DFT results

At the r2SCAN+rVV10 level, ordered ZnSn₀.₅Si₀.₅N₂ (space group Pmn2₁, no. 31) shows a calculated energy band gap of 1.60 eV.
According to DFT-HSE06, CuMg2InS4 (space group I-42m) has a calculated energy band gap of 2.42 eV.
According to DFT-HSE06, YIn₁₇Al₆O₃₆ (space group P1, no. 1) has a calculated energy band gap of 3.43 eV.
At the HSE06+D3 level, ZnBeS₂ (space group R3m, no. 160) shows a calculated energy band gap of 3.76 eV.
According to DFT-HSE06, LaGaTe₂ (space group P2₁/m, no. 11) has a calculated energy band gap of 1.55 eV.
At the DFT-r2SCAN level, Hf₃Zr₆N (space group Cmc2₁, no. 36) shows a calculated energy band gap of 0.00 eV.
At the DFT-HSE06 level, α-trigermanium tetranitride shows a calculated energy band gap of 3.80 eV.
According to DFT-HSE06, InAsSe (space group Pbam, no. 55) has a calculated energy band gap of 1.24 eV.
According to r2SCANh, TiIn₂₃Al₈P₃₂ (space group P4̄2m, no. 111) has a calculated energy band gap of 1.48 eV.
According to DFT-r2SCAN, SrCaSi (space group Pnma) has a calculated energy band gap of 0.69 eV.
At the DFT-r2SCAN level, NP-LaPtSn shows a calculated energy band gap of 0.00 eV.
According to DFT-HSE06, ordered CuGaTe₀.₅Se₁.₅ (space group C2, no. 5) has a calculated energy band gap of 1.33 eV.
According to GW (G₀W₀@r2SCAN), Sm2Ta2O7Cl2 (space group C2/m) (start: r²SCAN) (remark: 4f levels left out) has a calculated energy band gap of 5.16 eV.
According to DFT-HSE06, antifluorite rubidium(I) oxide has a calculated energy band gap of 2.64 eV.
According to DFT-HSE06, Li2PtF6 (space group P42/mnm) has a calculated energy band gap of 4.82 eV.
Experimentally, HfN (Fm-3m) has a band gap of 0 eV (a metal, no gap). At the r2SCANh level, B1 hafnium(III) nitride shows a calculated energy band gap of 0.00 eV.
At the DFT-r2SCAN level, Cu₂Ag₃Al (space group P6̄2m, no. 189) shows a calculated energy band gap of 0.00 eV.
According to DFT-HSE06, 2H delafossite copper aluminum dioxide has a calculated energy band gap of 3.49 eV.
At the HSEsol level, PbMg₈Hg₁₆Cd₇S₃₂ (space group I4̄2m, no. 121) shows a calculated energy band gap of 1.19 eV.
At the DFT-r2SCAN level, CoNiSi (space group Pnma, no. 62) shows a calculated energy band gap of 0.00 eV.
At the DFT-HSE06 level, Zn3Te2Se (space group Cc) shows a calculated energy band gap of 2.08 eV.
According to DFT-r2SCAN, Mo₃B₂ (space group P4/mbm, no. 127) has a calculated energy band gap of 0.00 eV.
At the DFT-HSE06 level, Ag₂CdGeTeSe₃ (space group Cm, no. 8) shows a calculated energy band gap of 0.69 eV.
At the DFT-HSE06 level, ordered Cd₀.₂Zn₀.₈Te (space group P3m1, no. 156) shows a calculated energy band gap of 1.81 eV.